DFT results

crystal & space group & case & method & remark & calculated band gap E$_{g}$ [eV] & measured \\
\hline
TaMo$_{3}$S$_{4}$Se$_{4}$ & P3m1 & ε$_{biax}$ = -1% in the (0001) plane & rev-vdW-DF2 & - & 0.00 & - \\
ZrSi (zirconium monosilicide) & P6$_{3}$/mmc & +1.6% equibiaxial strain in (0001), other strain components zero & GGA-PBEsol & - & 0.00 & unstrained ZrSi (B27, Pnma): band gap = 0 eV (metallic, no gap) \\
VAsBr & P3m1 & ε_[1$\bar{1}$00] = -2%, uniaxial & optB88-vdW & - & 0.00 & - \\
Hf2S3Se & Imm2 & - & optB88-vdW & - & 0.27 & - \\
TaVO$_{5}$ & Pm & - & HSE & - & 1.94 & - \\
SrNb$_{2}$O$_{6}$ (strontium metaniobate) & P4/mmm & - & HSE06@PBE & - & 3.45 & SrNb2O6 (P21/c): band gap = 4.18 eV (powder, UV-vis diffuse reflectance absorption edge) \\
GaAl3N4 & P3m1 & -1% biaxial strain in the (0001) plane & GGA-PBE & - & 3.12 & Al0.75Ga0.25N (alloy, wurtzite, P63mc): band gap = 5.25 eV (film, 300 K, deep-UV photoluminescence) \\
BaSrLaRuO$_{6}$ & R3 & -4.5% equibiaxial strain in (0001), other strain components zero & AM05 & doubtful: the gap is so narrow that the bands may be crossed or inverted & 0.05 & - \\
PbHf$_{3}$C$_{3}$Sn & P3m1 & at 6 GPa & LAK & - & 0.00 & - \\
ReMn$_{5}$Pt$_{2}$ & P4/mmm & ε$_{biax}$ = +1.5% in the (001) plane & DFT-LDA & - & 0.00 & - \\
YSc$_{2}$InN$_{4}$ & P2/m & applied [100]–[010] shear of +3% & HSE & - & 1.82 & - \\
vacancy-ordered double perovskite rubidium hexachlorostannate & Fm$\bar{3}$m & - & r²SCAN & - & 3.05 & optical gap = 4.42 eV (powder, diffuse reflectance) \\
SiO$_{2}$ (silica) & C2/c & ε$_{biax}$ = +0.8% in the (010) plane & HSE & - & 7.27 & unstrained SiO2 (phase not stated): band gap = 9.0 eV (300 K) \\
GeSn$_{2}$N$_{4}$ & P2$_{1}$/m & ε_[001] = +3%, uniaxial & TPSS & - & 0.50 & - \\
H$_{4}$MgO$_{2}$Cl$_{2}$ & C2/m & - & HSEsol & - & 6.70 & - \\
NaLaTi$_{2}$O$_{6}$ (sodium lanthanum titanate) & P4/mmm & - & PW91 & - & 2.00 & - \\